DFT results

ScPb2TaO6 (scandium lead tantalum oxide) in Pmm2, biaxially strained by +0.5% in the (001) plane; MACE-MPA-0 (machine-learned potential); volume: 14 A^3/atom
CdS in P63mc, on the lattice of CdSe; r²SCAN; lowest optical-branch frequency at the BZ center (negative for an imaginary mode): 50.40 cm^-1
GaSc3AlN5 (gallium scandium aluminum nitride) in Cm; r²SCAN; volume: 10 A^3/atom
wurtzite aluminum nitride; PET-OMat-S (machine-learned potential); isotropic shear modulus μ (Hill approximation): 123.1 GPa; Hill-averaged Young's modulus: 303.5 GPa; second-order elastic constant C11: 375.5 GPa; second-order elastic constant C12: 124.6 GPa; second-order elastic constant C13: 85.71 GPa; second-order elastic constant C33: 363.3 GPa; vs experimental value: shear modulus 130 GPa (polycrystal, ultrasonic), Young's modulus 320 GPa (ceramic), C11 390 GPa (hexagonal, single crystal, extracted by fitting measured SAW data, surface acoustic wave velocities), C12 140 GPa (wurtzite, 300 K), C13 100 GPa (wurtzite, 300 K), C33 389 GPa (wurtzite, 298 K)
magnesium oxide (MgO) in Fm-3m; GGA-PBEsol (remark: without LO-TO splitting); highest-frequency Γ mode without LO–TO splitting: 393 cm^-1; vs experimental value: highest zone-centre phonon 401 cm⁻¹ (rocksalt, powder, IR absorption)
intermetallic Rh5CoAl6 in Cmmm; GGA-PBEsol (remark: doubtful); D(E) averaged from about 0.4 eV below to about 0.4 eV above EF: 0.330 states/eV per atom
Li5BiO (lithium bismuth oxide) in F-43m; MACE-MPA-0 (machine-learned potential); volume: 18 A^3/atom
magnesium germanium nitride (MgGeN2) in P3m1; WC (remark: doubtful: the gap is so narrow that the bands may be crossed or inverted); computed Eg: 0.1 eV; vs experimental value: MgGeN2 (Pna21): band gap 4.28 eV (film, optical transmittance)
titanium nitride (TiN) in Fm-3m, fixed VN cell; GGA-PBEsol; bulk modulus K: 443 GPa; vs experimental value: unstrained TiN (Fm-3m): bulk modulus 270 GPa (polycrystal, 298 K)
TiRuNiSi2 (titanium ruthenium nickel silicide) in I-4m2; PET-OMat-S (machine-learned potential); volume: 14 A^3/atom
SrCaSn2O6 (strontium calcium tin oxide) in P4/mmm; rSCAN; me*: 0.24 m0
SrCaHf2O6 in Cmmm; GGA-PBE; me*: 0.53 m0